[PBE+D3(BJ)] tetragonal AgO₄I in I4̄2m, -2% isotropic strain within the (001) plane: average volume per atom = 16 A^3/atom; vs lab value: unstrained AgO4I (I41/a): volume = 14.51 Å³/atom (diffraction)
[PET-OMat-S (machine-learned potential)] Cu3Ge in P-6m2, +0.75% biaxial strain in the (0001) plane: average volume per atom = 13 A^3/atom
[WC] AlSb in Immm: average volume per atom = 23 A^3/atom; vs lab value: AlSb (F-43m): volume = 28.86 Å³/atom (diffraction)
[PBE] orthorhombic CoWSi in Amm2: average volume per atom = 12 A^3/atom
[PET-MAD-S 1.6 (machine-learned potential)] RuNiAl2 in Fm-3m: average volume per atom = 12 A^3/atom
[r²SCAN] orthorhombic ordered Sc₀.₄In₀.₂Al₀.₄N in Immm, -1.5% strain applied along the [100] axis: average volume per atom = 10 A^3/atom
[PBE] tetragonal Fe₅Sc₃C₂ in P4/mbm: average volume per atom = 12 A^3/atom
[PET-OMAD-S (machine-learned potential)] orthorhombic ordered Ta₀.₅Nb₀.₅N in Imm2, -2% isotropic strain within the (100) plane: average volume per atom = 10 A^3/atom
[WC] rhombohedral HfCs₂Br₃I₃ in R3m: average volume per atom = 39 A^3/atom
[PBE+D3(BJ)] hexagonal ReW₃S₈ in P6̄m2: average volume per atom = 17 A^3/atom
[EAM (force field)] L10 NiFe in P4/mmm, +3% biaxial strain in the (100) plane: average volume per atom = 12 A^3/atom; vs lab value: unstrained NiFe (P4/mmm): volume = 11.49 Å³/atom (diffraction)
[PBEsol] wurtzite ZnO in P63mc, -2.4% biaxial strain in the (0001) plane: average volume per atom = 11 A^3/atom; vs lab value: unstrained ZnO (P63mc): volume = 11.90 Å³/atom (293 K, diffraction)